tantalum niobium carbide (TaNb<sub>3</sub>C<sub>4</sub>) in P-6m2, No. 187 was studied in MACE-MPA-0 (machine-learned potential), where its volume equals 13 Å^3/atom. Within DFT-PBEsol, BaSrNbTiO<sub>6</sub> in P4mm, No. 99 (+1.2% (001) biaxial strain) is found to have a volume of 13 Å^3/atom. Ta<sub>3</sub>B<sub>2</sub>Si in P-3m1, No. 164 (ε_[0001] = +1.6%, uniaxial) was studied in PET-OMat-S (machine-learned potential), where its volume equals 14 Å^3/atom. Sn4GeSeTe4 in R3m was studied in PW91, where its volume equals 32 Å^3/atom. In the lab, WS2 (R3m) shows a volume of 17.74 Å³/atom (diffraction). tungsten sulfide (WS<sub>2</sub>) in Pnma, No. 62 was studied in DFT (LDA), where its volume equals 18 Å^3/atom. Within DFT-PBEsol, Sc<sub>4</sub>CdPb intermetallic in P-6m2, No. 187 (ε_[1-100] = +3%, uniaxial) is found to have a volume of 23 Å^3/atom. gold sulfide (Au<sub>2</sub>S<sub>3</sub>) in Fdd2, No. 43 was studied in SevenNet-0 (machine-learned potential), where its volume equals 22 Å^3/atom. SnGeSiTe6 in Cc was studied in DFT-PBE, where its volume equals 34 Å^3/atom. In the lab, unstrained VC (Fm-3m) shows a volume of 9.14 Å³/atom (diffraction). WC-type VC (-2% (0001) biaxial strain) was studied in DFT (LDA), where its volume equals 9 Å^3/atom. Experiment gives CrSb2 (Pnnm) a volume of 22.59 Å³/atom (diffraction). Within DFT-PBE, CrSb2 in Fdd2 is found to have a volume of 23 Å^3/atom. In experiments on K3Sb (Fm-3m), the volume is 38.29 Å³/atom (diffraction). cubic K<sub>3</sub>Sb was studied in PET-OMAD-S (machine-learned potential), where its volume equals 37 Å^3/atom. Within WC, InGaAsSb in Pmm2, No. 25 (+2.4% (001) biaxial strain) is found to have a volume of 29 Å^3/atom.